Simulation summary

C3GeSi3Sn (space group Pm, #6), Bi replacing Sn (BiSn), 1 in every 4 substituted | GGA-PBEsol | ΔE_sub: 1.2 eV
Cd6Se5Te (space group Pmm2), neutral Te interstitial, 24-atom cell | DD-RSH-CAM | theoretical maximum bandgap in the neighbourhood of the Fermi energy: 1.281 eV | theoretical energy separation between the highest filled and lowest empty states: 1.281 eV
GeI2La2 (space group R-3m, #166) | r2SCAN+D3(BJ) | length of lattice vector a: 4.475 Å | lattice constant c: 32.58 Å; vs experiment: a = 4.465, c = 32.591 Å (diffraction)
RbK2P (space group Fm-3m), (110) surface, 16.8 Å film | MS1 | CBM depth below vacuum: 1.7 eV
Pt12Ni3Cu (space group P4/mmm), Ag substituting for Pt (site 3 of 5), 8.33% Ag | LDA (VWN) (remark: doubtful) | net spin magnetization integrated over the cell: 2.369 μB
RuB2 (space group Pmmn), Si substituting for Ru, 12.5% Si | HSE | electronic DOS in a window of about ±0.4 eV centered on the Fermi energy: 0.168 states/eV per atom
HfO8TiZr2 (space group C2/m, #12), H replacing O (HO) (next to 1 Hf and 2 Zr), 1 in every 24 substituted | DD-PBE0 | theoretical maximum bandgap in the neighbourhood of the Fermi energy: 2.724 eV | theoretical energy separation between the highest filled and lowest empty states: 1.737 eV | net spin magnetization integrated over the cell: 1 μB | maximum spin magnetic moment on a single atom: 0.753 μB
Al5Cr (space group C2/c, #15), Mo replacing Cr (MoCr), 1 in every 6 substituted | vdW-DF-cx | electronic DOS in a window of about ±0.4 eV centered on the Fermi energy: 0.353 states/eV per atom